DFT results

Crystal  Symmetry  Method  Volume [A^3/atom]  experiment
hexagonal Au$_{2}$Ba  P6/mmm  PBEsol+SOC  26.9  volume 27.44 Å³/atom (diffraction)
trigonal BiGaO$_{6}$Te  P312  r²SCAN+D3(BJ)  12.7  -